FrBe2BO3F2 (R32), -2% biaxial strain in the (0001) plane / DFT-LDA / calculated direct gap E_g,dir 5.138 eV
Ba3O8Ta2 (R-3m, #166) / DFT (PBEsol) / calculated direct gap E_g,dir 4.576 eV
Si3Sn2 (R-3m, #166) / r2SCAN+rVV10 (remark: doubtful: the gap is so narrow that the bands may be crossed or inverted) / calculated direct gap E_g,dir 0.124 eV
Mg2O4Si (P-3m1, #164), uniaxial strain ε = +2.4% along [1-100] / DFT (PBEsol) / calculated direct gap E_g,dir 4.614 eV [experiment: unstrained Mg2O4Si (forsterite, Pnma): band gap = 8.8 eV (298 K, approximate value)]
rhombohedral Al4C3, -2% equibiaxial strain in (10-10) / DD-r2SCANH / calculated direct gap E_g,dir 3.025 eV
CMgN2 (R-3m, #166), +2.25% shear deformation between [11-20] and [1-100] / DFT (r2SCAN) / calculated direct gap E_g,dir 5.158 eV
AlGa4P4Sb (Imm2, #44), -3% equibiaxial strain in (001) / DFT-LDA / calculated direct gap E_g,dir 0.647 eV
Ag2BiGaS4 (I-4, #82) / DFT-LDA / calculated direct gap E_g,dir 1.535 eV
AlInN2 (R3m, #160), +1.6% equibiaxial strain in (10-10) / hybrid DFT (HSE06) / calculated direct gap E_g,dir 1.732 eV [experiment: Al0.5In0.5N (alloy, wurtzite, P63mc): optical gap = 2.56 eV (film, sputtered on sapphire, degenerate n-type 10^20-10^21 cm-3, Burstein-Moss shifted)]
AgCdLiO2 (C2/m, #12), lattice fixed to that of NaLiCdO2 / hybrid DFT (HSE06) / calculated direct gap E_g,dir 1.319 eV
Ga2Al2P3As (Pmm2) / LDA+SOC / calculated direct gap E_g,dir 1.368 eV
CuLaMgP2 (P3m1, #156), -2.4% equibiaxial strain in (11-20), other strain components zero / PBEsol+D3(BJ) / calculated direct gap E_g,dir 1.020 eV
AlSe3Y (R3m, #160), lattice fixed to that of BiAlSe3 / DD-RSH-CAM / calculated direct gap E_g,dir 3.100 eV
CdKO2Rb (I4mm, #107) / hybrid DFT (HSE06) / calculated direct gap E_g,dir 3.040 eV
As3GaIn4Sb2 (Cm, #8) / HISS+SOC / calculated direct gap E_g,dir 0.224 eV
Cs2Mg2O7Si2 (P-31m, #162) / evGW@r2SCAN / calculated direct gap E_g,dir 7.816 eV
ottemannite Sn2S3 (Pnma), -1.5% biaxial strain in the (001) plane, other dimensions held / hybrid DFT (HSE06) / calculated direct gap E_g,dir 1.312 eV
Ga3AlSb4 (Cm) / hybrid DFT (HSE06) / calculated direct gap E_g,dir 1.017 eV
BiSb3SeTe5 (Pm, #6) / r2SCAN+D3(BJ) / calculated direct gap E_g,dir 0.288 eV
SbSeCl (C2/m), +1% biaxial strain in the (100) plane / r2SCAN+D3(BJ) / calculated direct gap E_g,dir 1.642 eV
As3S6Sc (R3m, #160), lattice fixed to that of ScAs3Se6 / DD-r2SCANH / calculated direct gap E_g,dir 1.566 eV
AlGaO6W (P-31c, #163), lattice fixed to that of InAlWO6 / hybrid DFT (HSE06) / calculated direct gap E_g,dir 3.796 eV
I2SeSr2 (P-3m1, #164) / DD-PBE0 / calculated direct gap E_g,dir 5.230 eV
MgTe4Zn3 (P-43m, #215) / DFT (PBEsol) / calculated direct gap E_g,dir 1.325 eV [experiment: MgTe4Zn3 (alloy, F-43m): band gap = 2.4 eV (UV-vis-NIR transmittance)]